1. TiNbSi4 (F222): PBE density of states within about 0.2 eV of the Fermi level 0.263 states/eV per atom
2. TaNb2N3 (Cm): LAK (remark: doubtful: it includes the strain energy of another functional's geometry) formation energy -1.27 eV per atom
3. ordered ZnS0.6Se0.4 (I-4m2): r2SCAN volume 20.8 Å³ per atom
4. HfTa2W2Cr (C2/m), with the lattice vectors of TiTa2W2Cr: r2SCAN theoretical band gap 0.00 eV
5. WNi2 (I4/mmm): PBEsol density of states within about 0.2 eV of the Fermi level 0.636 states/eV per atom, mean Fermi velocity 1.752 10⁵ m/s
6. ZrMnAuIn (P4mm), (110)-plane biaxial strain: +1%: PBE volume 19.5 Å³ per atom
7. HfZrO4 (P-4m2): RPBE (remark: doubtful: it includes the strain energy of another functional's geometry) formation energy -3.26 eV per atom
8. zirconium diantimonide (Fddd): PBEsol theoretical band gap 0.00 eV
9. ordered Na0.5Li0.5C (Imm2), (010)-plane biaxial strain: +2%: PET-OMAD-S (machine-learned potential) energy relative to the unstrained cell 1.725 meV/atom, mean in-plane stress, positive in tension 0.912 GPa
10. K3As (P63/mmc): PBEsol formation energy -0.32 eV per atom [expt.: formation enthalpy = -190 kJ/mol (298 K, thermochemical tables)]
11. LuNi2P2C (I4/mmm): PBE density of states within about 0.2 eV of the Fermi level 0.511 states/eV per atom, Drude plasma energy (mean over directions) 4.397 eV, Drude plasma energy (in the basal plane) 4.593 eV, Drude plasma energy (along c) 3.975 eV, resistivity times mean free path, ρλ (mean over directions) 11.89 10⁻¹⁶ Ω m², resistivity times mean free path, ρλ (in the basal plane) 11.48 10⁻¹⁶ Ω m²
12. silver(I) chloride (P63mc): rSCAN (remark: doubtful: it includes the strain energy of another functional's geometry) energy relative to the rocksalt structure 51.27 meV/atom